First-principles data

According to r2SCAN meta-GGA, Cs4Fe3NiF12 (space group Im-3m) has a net magnetic moment of 0.50 μB/atom. According to DFT (PBE), WMnB8 (space group P2/m) (keeping the CrMnB8 lattice) has a net magnetic moment of 0.07 μB/atom. At the DFT (PBEsol) level, Cu2CdSnO4 (space group P-3m1) (under an applied pressure of 8 GPa) (remark: doubtful) shows a net magnetic moment of 0.07 μB/atom. According to DFT (PBE), Ba2In2MnO6 (space group I4/mmm) has a net magnetic moment of 0.37 μB/atom. At the HSE06 hybrid DFT level, CdCu3SnSiO8 (space group R3m) (-2% (0001) biaxial strain) shows a net magnetic moment of 0.21 μB/atom. According to DFT (PBE), MnFePtCo9 (space group P3m1) (-1% biaxial strain in the (0001) plane) has a net magnetic moment of 1.71 μB/atom. At the DFT (PBEsol) level, alpha-gadolinium metal shows a net magnetic moment of 7.63 μB/atom. As measured, Gd (P63/mmc) has a saturation moment per atom of 7.5 μB (printed per Gd atom). According to WC, AuRuC2O6 (space group R-3) has a net magnetic moment of 0.08 μB/atom. According to DFT (PBE), VNiSi (space group F-43m) has a net magnetic moment of 0.31 μB/atom. According to PBE+U, CsScFeF6 (space group Imma) has a net magnetic moment of 0.00 μB/atom. According to DFT (PBE), Fe3SnGe (space group R3m) (-2.25% (0001) biaxial strain) has a net magnetic moment of 1.16 μB/atom. According to DFT (PBE), spinel mercury chromium sulfide has a net magnetic moment of 0.86 μB/atom. In experiments on it, the saturation moment per atom is 0.8571 μB (2 K, SQUID magnetometry).